## NbMo3 [Immm]
r²SCAN, from the Fermi surface results
average plasma frequency ωp: 7.47 eV

## MoAl4 [Cm]
r²SCAN, from the Fermi surface results
average plasma frequency ωp: 2.04 eV

## Ca2ZnN [#63]
r²SCAN, from the Fermi surface results
average plasma frequency ωp: 3.21 eV

## Cs3Te2Se2 [P-1]
r²SCAN+rVV10, from the Fermi surface results
average plasma frequency ωp: 2.15 eV

## Ba2PtZn [#38]
r²SCAN, from the Fermi surface results
average plasma frequency ωp: 3.05 eV

## Co2Si3 [#54]
r²SCAN, from the Fermi surface results
average plasma frequency ωp: 3.27 eV

## Ti4SiN3 [P63/mmc]
r²SCAN, from the Fermi surface results
average plasma frequency ωp: 4.37 eV

## ZnAl5O8 [#216]
r²SCAN, from the Fermi surface results
average plasma frequency ωp: 3.04 eV

## CaZnGa4 [#63]
r²SCAN, from the Fermi surface results
average plasma frequency ωp: 5.29 eV

## Nb2Ru3Zn [#164]
r²SCAN, from the Fermi surface results
average plasma frequency ωp: 2.38 eV

## Pd3Bi2S2 [#199]
r²SCAN+rVV10, from the Fermi surface results
average plasma frequency ωp: 3.45 eV

## NiAs-type TiS
r²SCAN+rVV10, from the Fermi surface results
average plasma frequency ωp: 3.29 eV

## Li6Au3Tl [#11]
r²SCAN, from the Fermi surface results
average plasma frequency ωp: 3.63 eV

## YBeBi [#63]
r²SCAN+rVV10, from the Fermi surface results
average plasma frequency ωp: 4.25 eV

## CaHgSn [#186]
r²SCAN+rVV10, from the Fermi surface results
average plasma frequency ωp: 1.61 eV

## YPt2 [#227]
r²SCAN, from the Fermi surface results
average plasma frequency ωp: 3.74 eV

## Nb2N3 [Pnma]
r²SCAN, from the Fermi surface results
average plasma frequency ωp: 2.62 eV

## CaNiIn4 [Cmcm]
r²SCAN, from the Fermi surface results
average plasma frequency ωp: 5.05 eV

## LaIrGa6 [#123]
r²SCAN, from the Fermi surface results
average plasma frequency ωp: 4.90 eV

## Hf2BN [#63]
r²SCAN, from the Fermi surface results
average plasma frequency ωp: 4.28 eV

## AgIn [#221]
r²SCAN, from the Fermi surface results
average plasma frequency ωp: 9.44 eV

## cubic SrVO3 [Pm-3m]
r²SCAN, from the Fermi surface results
average plasma frequency ωp: 3.27 eV
observed: SrVO3 (Pm-3m): plasma energy 2.42 eV (film, Drude fit to infrared ellipsometry)

## SrNiSn [#14]
r²SCAN, from the Fermi surface results
average plasma frequency ωp: 2.16 eV

## CaAu4Si2 [#65]
r²SCAN, from the Fermi surface results
average plasma frequency ωp: 6.05 eV

## MgAg2Zn [#225]
r²SCAN+rVV10, from the Fermi surface results
average plasma frequency ωp: 8.97 eV

## Pd4GaSn [#62]
r²SCAN, from the Fermi surface results
average plasma frequency ωp: 4.89 eV

## Sc2Ge3 [#71]
r²SCAN, from the Fermi surface results
average plasma frequency ωp: 4.37 eV

## NiPdSi2 [#26]
r²SCAN, from the Fermi surface results
average plasma frequency ωp: 5.11 eV

## HgSn2As2 [#166]
r²SCAN+rVV10, from the Fermi surface results
average plasma frequency ωp: 5.33 eV

## TiNi4Zn3 [#51]
r²SCAN, from the Fermi surface results
average plasma frequency ωp: 3.50 eV

## GdCo3Si2 [#74]
r²SCAN, from the Fermi surface results
average plasma frequency ωp: 2.48 eV

## Ba3ZnGa [Cmcm]
r²SCAN+rVV10, from the Fermi surface results
average plasma frequency ωp: 2.80 eV